Calculated properties

formula, space group, system, functional, result, experiment
monoclinic SrAl₂O₄, -, -1.5% biaxial strain in the (100) plane, r²SCAN, mean atomic volume 13.5 Å³/atom, unstrained SrAl2O4 (P21): volume 13.71 Å³/atom (diffraction)
monoclinic Ni₂Cu₃Ag₃Al₂, Pm, -, PBEsol, calculated Eg 0.00 eV, -
tetragonal MnAu₅Al, P4/mmm, -, SevenNet-l3i5 (machine-learned potential), Voigt–Reuss–Hill shear modulus 14.85 GPa; aggregate Young's modulus Y (VRH) 42.91 GPa; Hill-averaged Poisson ratio 0.445; aggregate compressional wave velocity VP 3.271 km s⁻¹; S-wave velocity of the polycrystalline material 1.034 km s⁻¹; Debye characteristic temperature from elastic data 133.2 K, -
monoclinic Au₅Bi, P2/m, -, r²SCAN, compression modulus 111 GPa, -
rhombohedral Ir₃CuAl₃, R3m, -2.4% biaxial strain in the (10-10) plane, vdW-DF-C09, average DOS within approximately ±0.2 eV of the Fermi level 0.601 states/eV per atom, -
orthorhombic Bi₂WO₆, Aea2, -3% biaxial strain in the (001) plane, r²SCANh, calculated Eg 3.22 eV, -
NbRu5Al4, P4/mmm, -, PBEsol, average DOS within approximately ±0.2 eV of the Fermi level 0.620 states/eV per atom, -
TiTaO4, P2/c, -, HISS, maximum local spin moment 0.786 Bohr magnetons, -